Computed values

Task: estimate the HSE06 result for rock-salt HfN [Fm-3m].
Answer: modulus of elasticity in shear (isotropic) 170 GPa, Young's modulus (isotropic average) 426 GPa, Poisson's ratio (polycrystalline average) 0.254, stiffness matrix element C11 620 GPa, stiffness matrix element C12 122 GPa and stiffness matrix element C13 122 GPa
Experiment gives HfN (Fm-3m) a shear modulus of 141 GPa (isotropic average), a Young's modulus of 464 GPa (NaCl type), a Poisson's ratio of 0.25 (cubic), a C11 of 679 GPa (rock salt) and a C12 of 119 GPa (295 K, neutron scattering).

Task: estimate the r2SCAN+rVV10 with independent particles and r2SCAN+rVV10's gap, at 589 nm result for TlCl [Pm-3m] (structure relaxed with r2SCAN+rVV10).
Answer: refr. index 2.51 and n_max − n_min 0.000
Experiment gives TlCl (Pm-3m) a refractive index of 2.247 (at 589 nm).

Q: What does HSE06 give for α-Na₂B₄O₇?
A: The V/N is 11.5 A^3/atom.
In the lab, it shows a volume of 10.13 Å³/atom (diffraction).

Task: estimate the LDA result for BaTi₅O₁₁ [P2₁/c].
Answer: ΔHf -3.44 eV/atom

Q: What does r2SCAN0 give for zinc-blende GaAs [F-43m]?
A: The modulus of elasticity in shear (isotropic) is 52.1 GPa, the Young's modulus (isotropic average) is 128 GPa, the Poisson's ratio (polycrystalline average) is 0.230, the stiffness matrix element C11 is 128 GPa, the stiffness matrix element C12 is 54.8 GPa and the stiffness matrix element C13 is 54.8 GPa.
Measurements on GaAs (F-43m) find a shear modulus of 48.7 GPa, a Young's modulus of 117 GPa, a Poisson's ratio of 0.24, a C11 of 118.1 GPa and a C12 of 56.6 GPa (298 K).

Task: estimate the RPA result for L12 YPd₃ (at the r2SCAN geometry).
Answer: ΔHf -0.92 eV/atom
Experimentally, it has a formation enthalpy of -316 kJ/mol (direct synthesis calorimetry).

Task: estimate the rVV10 result for CrOCl [Pmmn].
Answer: calculated E_gap 1.33 eV
Experiment gives it a band gap of 3.2 eV.

Q: What does HSE06 give for KAsSe₂ [Cc]?
A: The V/N is 33.5 A^3/atom.
In experiments on KAsSe2 (P1), the volume is 30.79 Å³/atom (diffraction).

Task: estimate the r2SCANh result for vacancy-ordered double perovskite Cs₂TeBr₆.
Answer: ΔHf -1.25 eV/atom

Q: What does vdW-DF3-opt2 give for half-Heusler HfPdSn?
A: The ΔHf is -0.72 eV/atom.

Task: estimate the BLYP result for AlTi₄N₃ MAX phase.
Answer: modulus of elasticity in shear (isotropic) 136 GPa, Young's modulus (isotropic average) 327 GPa, Poisson's ratio (polycrystalline average) 0.200, stiffness matrix element C11 371 GPa, stiffness matrix element C12 92.3 GPa and stiffness matrix element C13 93.6 GPa
Experimentally, it has a shear modulus of 127 GPa, a Young's modulus of 310 GPa (polycrystal, under 1 vol% TiN) and a Poisson's ratio of 0.22 (polycrystal, 295 K, ultrasonic pulse-echo).

Q: What does HSEsol give for dolomite CaMg(CO₃)₂ [R-3]?
A: The V/N is 10.4 A^3/atom.
As measured, CaMg(CO3)2 (R-3) has a volume of 10.71 Å³/atom (diffraction).